As measured, K2Si4O9 (P63/m) has a = 6.612, c = 9.51 Å (high-pressure phase K2SiSi3O9). Within r2SCAN meta-GGA, wadeite-type potassium tetrasilicate is found to have a cell length a of 6.611 angstrom and a unit-cell parameter c of 9.513 angstrom.
When GdC2 (I4/mmm) is measured, a = 3.718, c = 6.275 Å (diffraction). tetragonal gadolinium dicarbide was studied in RPBE, where its cell length a equals 3.781 angstrom and its unit-cell parameter c equals 6.309 angstrom.
As measured, CeVO4 (I41/amd) has a = 7.399, c = 6.496 Å (zircon). Within SCAN, tetragonal cerium(III) vanadate (I41/amd) is found to have a cell length a of 7.351 angstrom and a unit-cell parameter c of 6.447 angstrom.
As measured, Ba3NiSb2O9 (P63mc) has a = 5.837, c = 14.392 Å (hexagonal elpasolite, X-ray diffraction). Within BLYP, Ba3NiSb2O9 (P63mc) is found to have a cell length a of 5.948 angstrom and a unit-cell parameter c of 14.709 angstrom.
Measurements on Pt (Fm-3m) find a = 3.92 Å (cubic). platinum was studied in RPBE, where its cell length a equals 3.993 angstrom.
In the lab, FeRh2Sn (I4/mmm) shows a = 4.15, c = 6.91 Å. Within BEEF-vdW, FeRh2Sn (I4/mmm) is found to have a cell length a of 4.178 angstrom and a unit-cell parameter c of 7.100 angstrom.
When CsGeI3 (R3m) is measured, a = 8.358, c = 10.61 Å (293 K, diffraction). Within PBE0, CsGeI3 (R3m) is found to have a cell length a of 8.465 angstrom and a unit-cell parameter c of 10.924 angstrom.
Experiment gives SmCrO3 (Pnma) a = 5.501, b = 7.645, c = 5.368 Å (polycrystal, 295 K, powder X-ray diffraction, on the paper's own axes). Within HSEsol, perovskite samarium orthochromite is found to have a cell length a of 5.470 angstrom, a unit cell dimension b of 7.559 angstrom and a unit-cell parameter c of 5.293 angstrom.
In the lab, TmFeO3 (Pnma) shows a = 5.576, b = 7.584, c = 5.251 Å (diffraction, on the paper's own axes). orthorhombic perovskite thulium orthoferrite was studied in HSE06+D3, where its cell length a equals 5.516 angstrom, its unit cell dimension b equals 7.501 angstrom and its unit-cell parameter c equals 5.168 angstrom.
Within BEEF-vdW, jadarite (B3HLiNaO8Si) is found to have a cell length a of 6.837 angstrom, a unit cell dimension b of 13.982 angstrom, a unit-cell parameter c of 7.786 angstrom and a lattice angle β of 124.20 deg.
Experimentally, KFeO2 (Pbca) has a = 5.6, b = 11.26, c = 15.941 Å (320 K, neutron powder diffraction, on the paper's own axes). Within DFT (PBEsol), potassium monoferrite (Pbca) is found to have a cell length a of 5.540 angstrom, a unit cell dimension b of 11.098 angstrom and a unit-cell parameter c of 15.767 angstrom.
Measurements on Co4Nb2O9 (P-3c1) find a = 5.177, c = 14.168 Å (diffraction). Co4Nb2O9 (P-3c1) was studied in r2SCAN meta-GGA, where its cell length a equals 5.141 angstrom and its unit-cell parameter c equals 14.097 angstrom.
Experimentally, NiSe2 (Pa-3) has a = 5.96 Å (pyrite). Within vdW-DF-cx, penroseite (nickel diselenide) is found to have a cell length a of 5.861 angstrom.
As measured, AlH3 (R-3c) has a = 4.449, c = 11.804 Å (powder). Within SCAN, α-alane (aluminum trihydride) is found to have a cell length a of 4.415 angstrom and a unit-cell parameter c of 11.728 angstrom.
Experiment gives Cu2CdSnSe4 (I-42m) a = 5.834 Å (tetragonal). Within OFR2, stannite-type copper cadmium tin selenide is found to have a cell length a of 5.806 angstrom and a unit-cell parameter c of 11.394 angstrom.
As measured, NaBH4 (P42/nmc) has a = 4.332 Å (low-temperature tetragonal, below 190 K, X-ray diffraction). beta-sodium tetrahydridoborate (P42/nmc) was studied in DFT (PBEsol), where its cell length a equals 4.269 angstrom and its unit-cell parameter c equals 5.805 angstrom.
In the lab, LiMgVO4 (Cmcm) shows a = 5.628, b = 8.612, c = 6.238 Å (293 K, diffraction, on the paper's own axes). Within PBE+D3, LiMgVO4 (Cmcm) is found to have a cell length a of 5.630 angstrom, a unit cell dimension b of 8.582 angstrom and a unit-cell parameter c of 6.216 angstrom.
Experimentally, KH (Fm-3m) has a = 5.708 Å (fcc). Within r2SCANh, rock-salt potassium hydride is found to have a cell length a of 5.658 angstrom.
When Cs3Bi2Br9 (P-3m1) is measured, a = 7.972, c = 9.867 Å (diffraction). trigonal caesium bismuth bromide was studied in vdW-DF-cx, where its cell length a equals 7.921 angstrom and its unit-cell parameter c equals 9.819 angstrom.
Within vdW-DF3-opt2, In3Lu5 (P63/mcm) is found to have a cell length a of 8.791 angstrom and a unit-cell parameter c of 6.298 angstrom.
Experiment gives As2Mn2Sr (P-3m1) a = 4.306, c = 7.315 Å (X-ray diffraction). As2Mn2Sr (P-3m1) was studied in DFT (PBE), where its cell length a equals 4.225 angstrom and its unit-cell parameter c equals 7.273 angstrom.
Experiment gives Lu (P63/mmc) a = 3.503, c = 5.551 Å (hcp). Within HSE06+D3, lutecium (P63/mmc) is found to have a cell length a of 3.455 angstrom and a unit-cell parameter c of 5.553 angstrom.
As measured, SnS (Pnma) has a = 11.188, b = 3.977, c = 4.318 Å (295 K, powder XRD, on the paper's own axes). herzenbergite (stannous sulfide) was studied in DFT (PBEsol), where its cell length a equals 11.092 angstrom, its unit cell dimension b equals 3.983 angstrom and its unit-cell parameter c equals 4.238 angstrom.
As measured, B3CsGeO7 (Pna21) has a = 9.542, b = 9.823, c = 7.009 Å (293 K, diffraction, on the paper's own axes). Within r2SCANh, B3CsGeO7 (Pna21) is found to have a cell length a of 9.562 angstrom, a unit cell dimension b of 9.844 angstrom and a unit-cell parameter c of 7.006 angstrom.